DFT results

[r²SCAN] NaRuO3 [R-3c] (remark: not the ground state): density of states within about 0.4 eV of the Fermi level = 0.401 states/eV per atom, spin polarisation near the Fermi level = 44.11 %, largest spin moment on one atom = 1.492 μB
[r2SCAN+D3(BJ)] TiNb3S8 [P-3m1], -1% biaxial strain in the (0001) plane: density of states within about 0.4 eV of the Fermi level = 0.466 states/eV per atom, energy relative to the unstrained cell = 2.691 meV/atom, mean in-plane stress, positive in tension = -2.145 GPa
[HSE] CuCo3Ni2 [Amm2] (remark: doubtful: it includes the strain energy of another functional's geometry): energy of formation = 0.0 eV per atom
[GGA-PBEsol] SrAgCl6 [R-3m]: calculated band gap = 0.0 eV
[HSE] PbCu3S2Se2 [Fmm2]: energy of formation = -0.3 eV per atom
[PET-OMat-S (machine-learned potential)] TiFeAs [P-62m]: energy of formation = -0.7 eV per atom
[SevenNet-l3i5 (machine-learned potential)] Ni12In2AlGa [I4/mmm]: energy of formation = -0.2 eV per atom
[PET-OMat-S (machine-learned potential)] GdCuGe [P63/mmc] (remark: without LO-TO splitting): top optical phonon = 227 cm⁻¹
[MACE-MPA-0 (machine-learned potential)] GaInO3 [R3m] (remark: doubtful: it relaxed to a cell whose proportions differ from the given one's by over 8%): volume = 13 Å³ per atom [measured: GaInO3 (P63/mmc): volume = 11.42 Å³/atom (diffraction)]
[SevenNet-0 (machine-learned potential)] CaAuO2 [Cmmm]: energy of formation = -1.5 eV per atom
[HSE] LaYAl2 [Amm2]: density of states within about 0.2 eV of the Fermi level = 0.691 states/eV per atom, mean Fermi velocity = 4.366 10⁵ m/s
[r²SCAN] Ru3PtAl4 [R-3m], +0.75% biaxial strain in the (0001) plane (remark: doubtful: the average over energy may be far from the value at the Fermi level itself, and can even change the other way): density of states within about 0.2 eV of the Fermi level = 0.309 states/eV per atom